rSCAN gives Rh2In2Sn [P-3m1] a calculated E_gap of 0.00 eV. As measured, AgZnF3 (Pm-3m) has a = 3.89 Å (diffraction). r²SCAN gives cubic perovskite AgZnF3 a density of 6.044 g/cm3, a ⟨dNN⟩ of 2.157 Å, a lattice parameter along the a axis of 3.984 Å and an average distance from the Ag site to its 12 nearest neighbors of 2.817 Å. GGA-PBEsol gives LiYPtSn [F-43m] a lowest optical-branch frequency at the BZ center (negative for an imaginary mode) of 119.0 1/cm, a mean κ_lat (T = 300 K) of 3.853 W/m·K, a mean phonon thermal conductivity κph at 300 K, excluding phonon-isotope scattering of 3.909 W/m·K, a one-third of the trace of the high-frequency dielectric tensor of 19.16, a n∞ (orientational average) of 4.377 and a refractive index difference ne − no of 0.000. HSE predicts that TaNbBi2O10 [Amm2] has a volume of 18.0 Å^3/atom. GGA-PBEsol predicts that Sr3Zn [P4/mmm] has a phonon-limited in-plane resistivity ρab at 300 K of 29.70 μΩ·cm, a phonon-limited electrical resistivity ρc at 300 K of 23.70 μΩ·cm, an electron-phonon coupling parameter of 0.237 and an electron MFP at 300 K of 10.04 nm. optB88-vdW gives RuCoPbO6 [P312] (at 8 GPa) a net magnetization of 0.08 μB per atom. SevenNet-0 (machine-learned potential) gives TaZrC2 [R3m] a ΔEf of -0.60 eV atom⁻¹. PET-OMAD-S+D3(BJ) (machine-learned potential) gives Ag3AuS2 [R32] a C11 of 94.11 GPa, a C12 of 82.01 GPa, a C13 of 41.63 GPa, a C33 of 83.65 GPa and a C44 of -2.47 GPa.